{"formula": "Tm4B3C4", "sg": "P-1, No. 2", "xc": "r²SCAN", "atomic volume [A^3/atom]": 13}
{"formula": "NaCl-type cadmium sulphide", "xc": "r²SCAN", "density [g cm⁻³]": 5.92, "energy above the convex hull of competing phases [meV atom⁻¹]": 80, "cohesion energy [eV atom⁻¹]": 2.74, "experiment": "CdS (greenockite, hexagonal, P63mc): density 4.82 g/cm³; CdS (phase not stated): cohesive energy 132 kcal/mol (four-coordinate structure)"}
{"formula": "Mg6Pd", "sg": "Cmcm", "case": "(100) surface", "xc": "r²SCAN", "vacuum work function [eV]": 3.5}
{"formula": "RbInTe2", "sg": "I4/mcm", "xc": "an independent-particle absorption spectrum (r²SCAN+rVV10, shifted to HSE06's gap)", "remark": "by direct transitions alone, 0.77 eV above the indirect gap", "photon energy at which the absorption coefficient reaches 1 μm⁻¹ [eV]": 2.61}
{"formula": "ScTi3N4", "sg": "Cmmm, No. 65", "xc": "G0W0 from r²SCAN", "excited-electron lifetime at 2 eV from one-shot GW [fs]": 2.5, "G0W0 electron inelastic scattering length at 2 eV [nm]": 0.5, "G0W0 electron inelastic scattering length at 5 eV [nm]": 0.3, "hot-hole lifetime at 2 eV (G0W0) [fs]": 4.8, "inelastic scattering length of holes at 2 eV in the G0W0 approximation [nm]": 3.4}
{"formula": "NiHfF6", "sg": "R-3, No. 148", "xc": "HSE06", "theoretical VBM–CBM gap [eV]": 6.6}
{"formula": "Sn4As3", "sg": "R-3m, No. 166", "xc": "GGA-PBEsol", "atomic volume [A^3/atom]": 25, "experiment": "volume 24.76 Å³/atom (diffraction)"}
{"formula": "BaSm2PtO5", "sg": "P4/mbm, No. 127", "xc": "HSE06", "remark": "4f levels left out", "theoretical minimum direct band gap [eV]": 4.02, "theoretical band gap in the presence of spin-orbit coupling [eV]": 3.75}
{"formula": "Sc2AlB6", "sg": "Pbam, No. 55", "xc": "r²SCAN", "formation enthalpy [eV atom⁻¹]": -0.7}
{"formula": "BiScO4", "sg": "Cmmm, No. 65", "xc": "HSE06", "formation enthalpy [eV atom⁻¹]": -2.0}
{"formula": "Hf3MoN6", "sg": "Cmc2_1, No. 36", "xc": "TASK", "theoretical TASK lowest direct band gap minus fundamental band gap [eV]": 0.23}
{"formula": "ZrSnO4", "sg": "P2/c", "xc": "r²SCAN+rVV10", "orientation-averaged dn/dp [10⁻³ per GPa]": -0.82, "highest photoelastic stress coefficient [per TPa]": 10.97, "maximum acousto-optical figure of merit n⁶p²/(ρv³) for longitudinal sound waves [10⁻¹⁵ s³/kg]": 2.19, "maximum Brillouin figure of merit n⁷p²/(ρv) [10⁻⁹ m² s/kg]": 44.1}